Q: What does r2SCAN give for Fe4Pt4Ge [I4/mmm]?
A: The V/N is 13.9 A^3/atom.

Q: What does r2SCAN+rVV10 give for ordered SiSe₁.₅S₀.₅ [P2₁]?
A: The V/N is 25.9 A^3/atom.

Q: What does r2SCAN+U give for calcium manganese aluminum oxide (Ca₂MnAlO₅) [Ima2]?
A: The V/N is 12.0 A^3/atom.
When it is measured, the volume is 11.87 Å³/atom (diffraction).

Task: estimate the r2SCAN+rVV10 result for intermetallic Sr₃Pd [P2₁/c].
Answer: V/N 38.8 A^3/atom

Q: What does r2SCAN give for AsSc₃Te [Pnma]?
A: The V/N is 22.1 A^3/atom.

Q: What does r2SCAN give for Mg2Ti2N [P-3m1]?
A: The V/N is 16.0 A^3/atom.

Task: estimate the LDA result for platinum silicide (Pt₅Si₄) [P2₁/m].
Answer: V/N 14.8 A^3/atom

Q: What does HSEsol give for potassium copper hafnium oxide (K₅Cu₃Hf₄O₁₂) [P6̄2m]?
A: The V/N is 14.4 A^3/atom.

Q: What does r2SCAN give for intermetallic Cu₅Sn₄ [P1]?
A: The V/N is 17.6 A^3/atom.

Task: estimate the r2SCAN+rVV10 result for OS₃Si [R3̄].
Answer: V/N 21.8 A^3/atom

Q: What does r2SCAN give for AlB₁₂C₆N₁₀ [Pmm2]?
A: The V/N is 9.2 A^3/atom.

Q: What does r2SCAN give for LiTb2Ni2 [P4/mbm]?
A: The V/N is 19.6 A^3/atom.

Q: What does r2SCAN+rVV10 give for lead hafnium oxide (Pb₂HfO₆) [Pbcn]?
A: The V/N is 13.1 A^3/atom.

Q: What does r2SCAN give for KMo₂N₁₆Si₈Ta₂ [Amm2]?
A: The V/N is 12.3 A^3/atom.

Task: estimate the r2SCAN result for silver magnesium cadmium telluride (AgMg₈Cd₇Te₁₆) [Pm].
Answer: V/N 34.3 A^3/atom

Task: estimate the r2SCAN result for Ca3Ni20Ge6 [Fm-3m].
Answer: V/N 13.2 A^3/atom